Calculated properties

compound, space group, functional, shear modulus G [GPa], Young's modulus [GPa], measured
Rh2Ru3FeTi2B2, "P2/m, #10", r²SCAN, 129, 331, -
Sn7Be16WGe8As32, "P-4, #81", r²SCAN, 50, 123, -
CoGd2Ge2, "C2/m, #12", r²SCAN, 60, 145, -
AlBiTeO6, "P-31c, #163", r²SCAN+rVV10, 78, 202, -
Mg2Cd2Te3Se, C2, r²SCAN, 14, 39, -
Bi3AsTe3, R3m, r²SCAN+rVV10, 23, 57, -
ZnMnSiO4, R-3, r²SCAN+U, 28, 76, -
SnZnAg2Te4, "I-4, #82", r²SCAN+rVV10, 15, 41, -
Cu5Pd6Ta, "Pmmm, #47", r²SCAN, 70, 188, -
Pd2DySi2, "I4/mmm, #139", r²SCAN, 59, 157, -
Al2Rh, "Fm-3m, #225", r²SCAN, 40, 110, -
In4Er3Li, "P4/mmm, #123", r²SCAN+rVV10, 34, 86, -
Ti5HfC5, "C2/m, #12", GGA-PBEsol, 162, 393, -
PdCuSe2, "C2/m, #12", r²SCAN, 23, 62, -
ErMoF6, P312, r²SCAN+U, 22, 57, -
Al4CoZnO8, "F-43m, #216", r²SCAN+U, 105, 270, -
Hf2Se, P63/mmc, r²SCAN+rVV10, 76, 191, -
BiLiNa, "P-62m, #189", r²SCAN+rVV10, 19, 47, -
ZnMg2Te3, "Cmc2_1, #36", r²SCAN+rVV10, 15, 41, -
AlCo4Fe, "P3m1, #156", r²SCAN+rVV10, 110, 276, -
LiNa3TeO5, "P-1, #2", r²SCAN+rVV10, 46, 112, -
In4Mg6Sr, "P-6m2, #187", GGA-PBEsol, 19, 49, -
Ba2Sb2O7, "Cmcm, #63", r²SCAN, 55, 142, -
LiSiBO4, "I-4, #82", r²SCAN+rVV10, 77, 188, -
Al4Tb, "Imma, #74", r²SCAN, 59, 144, -
AlPd2MgLa, "P4/nmm, #129", r²SCAN, 19, 54, -
Zn3HgO4, "Pm, #6", r²SCAN, 20, 58, -
Pd7Mg12Sr2, "P-6, #174", r²SCAN+rVV10, 23, 62, -
SnSb2Te3, P3m1, r²SCAN+rVV10, 24, 60, -
ZnCs4O3, "P2_1/c, #14", r²SCAN, 9, 24, -
NiNb2P, "P2_1/m, #11", r²SCAN, 118, 301, -
cubic UN, -, GGA-PBEsol, 72, 195, "shear modulus 109 GPa (polycrystal, ultrasonic pulse-echo), Young's modulus 261.84 GPa (293 K)"